DFT results

r²SCAN run on double perovskite cesium sodium yttrium chloride finished: volume per atom = 31 A^3/atom; vs lab value: volume = 30.97 Å³/atom (diffraction)
PBEsol run on tetragonal TiAg (P4/nmm) finished: electrical resistivity at 300 K = 16 μΩ-cm
PBEsol run on zinc-blende AlAs (F-43m) finished: volume per atom = 23 A^3/atom; vs lab value: volume = 22.67 Å³/atom (diffraction)
HSE06@PBE run on rock-salt NaF (Fm-3m), +0.5% biaxial strain in the (001) plane finished: computed bandgap energy = 8.4 eV; vs lab value: unstrained NaF (Fm-3m): band gap = 11.9 eV
PBE run on D022 NbGa3, biaxially strained by +1.5% in the (001) plane finished: DOS near EF (about ±0.2 eV) = 0.172 states/eV per atom, average Fermi velocity = 3.251 10⁵ m/s, elastic strain energy = 6.787 meV atom⁻¹, ⟨σ∥⟩ (tension positive) = 4.239 GPa
optB88-vdW run on 2H-silver gallium oxide (P63/mmc) (remark: doubtful) finished: hole effective mass (harmonic mean over directions) = 1.343 m_0
revPBE run on CrB-type LaGa (Cmcm) finished: DOS near EF (about ±0.2 eV) = 0.895 states/eV per atom, average Fermi velocity = 2.323 10⁵ m/s
LDA run on antifluorite Rb2Te (Fm-3m), -3% uniaxial strain along [001] finished: volume per atom = 46 A^3/atom
PBEsol run on cubic CaNi2 (Fd-3m), in the CaPd2 lattice finished: net magnetization = 0.1 μB/atom
PBEsol run on orthorhombic Mg2Cd (Cmcm) finished: average bond length from Mg to its 12 closest atoms = 3.095 Å
r²SCAN run on calcia, at 8 GPa finished: hole effective mass (harmonic mean over directions) = 0.863 m_0
PBEsol on HSE06 bands + spin-orbit coupling run on trigonal SrAlSiH (P3m1) (remark: doubtful: the k-mesh, or the interpolation on it, may be too coarse) finished: μn (directional avg., T = 300 K) = 150.3 cm² V⁻¹ s⁻¹, in-plane (basal) electron mobility at 300 K = 207.4 cm² V⁻¹ s⁻¹, c-axis electron mobility at 300 K = 36.10 cm² V⁻¹ s⁻¹
PET-MAD-S 1.6+D3(BJ) (machine-learned potential) run on rhombohedral TiSiC2 (R3m), biaxially strained by +2% in the (0001) plane (remark: without LO-TO splitting) finished: highest optical phonon frequency at Γ = 779 cm⁻¹
r²SCAN run on delta′-niobium mononitride (P63/mmc), biaxially strained by -2.4% in the (0001) plane finished: phonon contribution to the basal-plane electrical resistivity at 300 K = 19.39 μΩ-cm, c-axis electron-phonon resistivity at 300 K = 15.55 μΩ-cm, EPC constant λ = 0.160, mean free path le of conduction electrons at 300 K = 17.89 nm; vs lab value: unstrained NbN (fcc, Fm-3m): resistivity = 78 μΩ cm; unstrained NbN (phase not stated): resistivity = 60 μΩ cm (300 K, nitrided powder), electron–phonon coupling constant = 0.95 (femtosecond pump-probe reflectivity)
PW91 run on tetragonal aluminum (I41/amd) finished: computed bandgap energy = 0.0 eV; vs lab value: Al (phase not stated): band gap = 0 eV (a metal, no gap)
PBE+D3(BJ) run on aluminum antimonide, uniaxial [111] strain of +2.25%, laterally clamped finished: hole effective mass (harmonic mean over directions) = 0.174 m_0; vs lab value: unstrained AlSb (F-43m): hole mass = 0.4 m_e
PET-OMAD-S (machine-learned potential) run on L12 LaPd3 (Pm-3m), biaxially strained by -3.6% in the (001) plane (remark: without LO-TO splitting) finished: highest optical phonon frequency at Γ = 199 cm⁻¹
PBEsol run on defect chalcopyrite HgIn2Te4 finished: C13 = 21.17 GPa, C33 = 39.15 GPa, C44 = 20.07 GPa, Poisson's ratio νH in the Hill approximation = 0.270, longitudinal sound speed in the polycrystalline material = 2.649 km s⁻¹, transverse wave speed cT in a polycrystalline solid = 1.487 km s⁻¹
r²SCAN run on rhombohedral TiTaVC2 (R3m) finished: volume per atom = 12 A^3/atom
PBEsol run on rhombohedral Sr2AsI (R-3m) finished: crystal density = 4.500 g cm⁻³, nearest-neighbor distance averaged over all atoms = 3.168 Å, lattice constant a = 4.559 Å, c = 23.19 Å, average of the 6 shortest interatomic distances from the As site = 3.055 Å
r²SCAN run on tetragonal WMoN (I41md) finished: volume per atom = 12 A^3/atom
PBE run on rock-salt HfC (Fm-3m), -1.5% uniaxial strain along [001] finished: DOS near EF (about ±0.2 eV) = 0.141 states/eV per atom, ħω_p (directional average) = 3.536 eV, Drude ħω_p (ab-plane component) = 3.528 eV, Drude ħω_p (c-axis component) = 3.553 eV, product of resistivity and electron mean free path, averaged over directions = 27.74 10⁻¹⁶ Ω m², product of resistivity and electron mean free path in the ab plane = 27.79 10⁻¹⁶ Ω m²
PBEsol run on rhombohedral HfSiC2 (R3m) (remark: without LO-TO splitting) finished: highest optical phonon frequency at Γ = 782 cm⁻¹
PBEsol run on tetragonal YNiBC (P4/nmm) finished: E_f = -0.6 eV per atom